With r2SCAN+rVV10, we obtain for an ultrathin sheet of GaAsP2Se6 [R3] (1 layer) a calculated band-gap energy of 1.07 eV.

Calculations on Cd2PbHg3S3Se3 [P31m] with HSE06 yield a calculated band-gap energy of 1.19 eV.

With HSE03, we obtain for AgCl [F-43m] a calculated band-gap energy of 2.51 eV. Experiment gives AgCl (NaCl-type, Fm-3m) a band gap of 3.25 eV (single crystal, indirect, optical absorption).

Calculations on InAlAsSb [Pmm2] with GW (G0W0@PBE) yield a calculated band-gap energy of 0.75 eV.

With HSE06, we obtain for a (11-20)-oriented surface of ilmenite NaSbO3 [R-3] (10.7 Å film) a calculated band-gap energy of 3.82 eV. When bulk NaSbO3 (ilmenite, R-3) is measured, the band gap is 3.6 eV.

With HSE03, we obtain for 3C-SiC [F-43m] a calculated band-gap energy of 2.03 eV. In experiments on it, the band gap is 2.3 eV (3C, indirect).

Calculations on an ultrathin sheet of Bi2Br5Cl with PBEsol yield a calculated band-gap energy of 3.00 eV.

With RPBE, we obtain for a (0001)-oriented surface of C40 NbSi2 (8.8 Å film) a calculated band-gap energy of 0.00 eV. Experimentally, bulk NbSi2 (P6222) has a band gap of 0 eV (a metal, no gap).

With PBE, we obtain for a (0001) slab of Cu3Sn (about 8 Å thick, with Ga for the outermost Sn) a calculated band-gap energy of 0.00 eV.

Calculations on BaSrMn2O6 [P-6m2] with r²SCAN (remark: not the ground state) yield a calculated band-gap energy of 1.11 eV.

Calculations on In2AlGaO6 [R3] with HSE06@PBE yield a calculated band-gap energy of 3.67 eV.

With HSE06, we obtain for a (10-10)-oriented surface of KSnAs [P6_3mc] (10.7 Å film) a calculated band-gap energy of 0.00 eV. As measured, bulk KSnAs (P63mc) has an optical gap of 0.65 eV (from a Tauc plot for an indirect gap, at an unstated temperature, by diffuse reflectance).

With HSE06@PBE, we obtain for an ultrathin sheet of MoSeTe [P-3m1] (1 layer) a calculated band-gap energy of 1.83 eV.

Calculations on an ultrathin sheet of Mo4SSe7 [Cm] (2 layers) with HSE06@PBE yield a calculated band-gap energy of 1.63 eV.

With r2SCAN+D3(BJ), we obtain for Hf2S2SeTe [Pm] a calculated band-gap energy of 0.21 eV.

With r²SCAN, we obtain for TiCo [P4/mmm] a calculated band-gap energy of 0.00 eV. Experimentally, TiCo (Pm-3m) has a band gap of 0 eV (a metal, no gap).

Calculations on SnSiGe2 [R3m] with PBE yield a calculated band-gap energy of 0.00 eV.

With PBEsol, we obtain for a (11-20)-oriented surface of InGaSb2 [P3m1] (4.5 Å film) a calculated band-gap energy of 1.27 eV. Measurements on bulk Ga0.5In0.5Sb (alloy, F-43m) find a band gap of 0.43 eV.

With PBEsol, we obtain for a (001)-oriented surface of Ta2VSi6 [C222] (19.4 Å film) a calculated band-gap energy of 0.00 eV.

Calculations on B2 HfOs with PW91 yield a calculated band-gap energy of 0.00 eV.

With AM05, we obtain for PtGe2 [Pnnm] a calculated band-gap energy of 0.00 eV. When PtGe2 (Pnnm) is measured, the band gap is 0 eV (metallic, no gap).

Calculations on a (010)-oriented surface of TaNb3O8 [Cmmm] (10.5 Å film) with PBE yield a calculated band-gap energy of 0.00 eV.

With HSE06+D3(BJ), we obtain for a (001)-oriented surface of rock-salt ScN [Fm-3m] (4.5 Å film) a calculated band-gap energy of 1.54 eV. Experimentally, bulk ScN (Fm-3m) has a band gap of 0.9 eV.

Calculations on HfTi3 [P6_3/mmc] with r²SCAN yield a calculated band-gap energy of 0.00 eV.

With LDA, we obtain for a (101) slab of BaZn2As2 (about 12 Å thick (on the ordered crystal's own axes), with Bi for the outermost As) a calculated band-gap energy of 0.00 eV.

Calculations on the (11-20) surface of TaAs [P-6m2] (6.8 Å film) with PBE (remark: doubtful: the gap is so narrow that the bands may be crossed or inverted) yield a calculated band-gap energy of 0.14 eV.

Calculations on a (10-10)-oriented surface of wurtzite CdS [P6_3mc] (7.3 Å film) with HSE06@PBE yield a calculated band-gap energy of 2.47 eV. In experiments on bulk CdS (wurtzite, P63mc), the band gap is 2.42 eV (at Γ).

With HSE06, we obtain for AlBNP [P-6m2] a calculated band-gap energy of 0.44 eV.

With HSE06, we obtain for Pd3PtS4 [Fmmm] (remark: doubtful) a calculated band-gap energy of 0.82 eV.

Calculations on an ultrathin sheet of Ti3SSe5 with HSEsol yield a calculated band-gap energy of 1.48 eV.

With PBE0@PBE, we obtain for the (110) surface of HfSiO4 [I41/amd] (9.4 Å film) a calculated band-gap energy of 6.94 eV. In experiments on bulk HfSiO4 (amorphous), the band gap is 6.0 eV.

With PBEsol, we obtain for a (010)-oriented surface of TiSi2 [Immm] (11.9 Å film) a calculated band-gap energy of 0.00 eV. In the lab, bulk TiSi2 (face-centred orthorhombic, Fddd) shows a band gap of 0 eV (a metal, no gap).